Computed values

Q: What does DFT (LDA) give for a 2D form of MoSSe (Cm, #8) (layer number N = 1) (remark: doubtful)?
A: The electron affinity is 4.03 eV.

Task: estimate the PBE+D3(BJ) result for a 2D form of HfZrSe₆ (Pm, #6) (layer number N = 1).
Answer: cleavage energy 0.44 J/m²

Task: estimate the DFT-PBE result for the (0 1 0) face of TiO₂-II (Pbcn, #60) (8.4 Å thick film).
Answer: ionization energy 7.13 eV
In experiments on TiO2 (anatase, I41/amd), the ionisation energy is 7.3 eV (valence band maximum relative to vacuum).

Q: What does DFT-PBEsol give for Sn substituting for Si in SiO2 (P6322) (1 in 12)?
A: The lattice constant a is 5.120 Å, the lattice constant c is 8.717 Å, the mean distance from the doped site to its 4 nearest neighbours is 1.921 Å and the change in volume per atom is 3.032 %.

Task: estimate the DFT-PBE result for a neutral In vacancy (site 2 of 2) in In2Ga2As3Sb (R3m) (32-atom cell).
Answer: mean outward shift of the defect site's first shell of neighbours -0.277 Å and largest shift of a host atom 0.310 Å

Q: What does DFT-PBEsol give for neutral Cd on the Mg site (next to 5 S and 1 Se) in Mg₃Cd₃S₄Se₂ (Cm, #8) (36 atoms per supercell)?
A: The mean outward shift of the defect site's first shell of neighbours is 0.050 Å and the largest shift of a host atom is 0.064 Å.

Q: What does DFT (LDA) give for the (1 0 0) face of In₃Ga₂As₅ (I4̄m2, #119) (8.5 Å thick film)?
A: The ionization energy is 4.94 eV.

Q: What does PBE+D3 give for a sheet of In2TeSe (R3m) (1 layer) (remark: doubtful: it includes the strain energy of another functional's geometry)?
A: The formation energy is -0.42 eV per atom.

Task: estimate the DFT-PBE result for the (101̄0) face of hcp Pd (P6₃/mmc, #194) (19.2 Å thick film).
Answer: work function 5.18 eV
In experiments on Pd (Fm-3m), the work function is 5.22 eV (polycrystal, photoelectric effect).

Task: estimate the DFT-PBEsol result for a Cl atom occupying a Se lattice site in pyrite-type ZnSe₂ (substitution level 1/16) (remark: doubtful).
Answer: net spin moment of the cell 0.407 μB and largest spin moment on one atom 0.130 μB

Task: estimate the DFT-PBE result for the (1 1 0) face of Ti₃Pd₅ (P4/mmm, #123) (11.7 Å thick film).
Answer: density of states within about 0.2 eV of the Fermi level 0.858 states/eV per atom

Q: What does DFT-r2SCAN give for neutral Al on the Ga site in In₂GaAlN₄ (Pm, #6) (32-atom supercell, elemental reference states)?
A: The formation energy is -1.95 eV.

Q: What does DFT-PBE give for the (0 0 1) face of pseudobrookite-type MgTi₂O₅ (10.1 Å thick film)?
A: The calculated band gap is 2.18 eV.
When bulk MgTi2O5 (Cmcm) is measured, the band gap is 3.6 eV (298 K).

Q: What does DFT-PBEsol give for Sb substituting for Se (3-fold site) in a sheet of Bi2Se3 (8.33% Sb) (remark: doubtful)?
A: The work function is 5.49 eV.

Task: estimate the SCAN result for a neutral Mg vacancy in rock-salt MgO (32 atoms per supercell).
Answer: net spin moment of the cell 2 μB and largest spin moment on one atom 0.179 μB

Task: estimate the PW91 result for a 2D form of 3R-MoTe₂ (layer number N = 1).
Answer: calculated smallest direct gap 1.092 eV
In experiments on bulk MoTe2 (P63/mmc), the smallest direct gap is 1.06 eV (spectroscopic ellipsometry).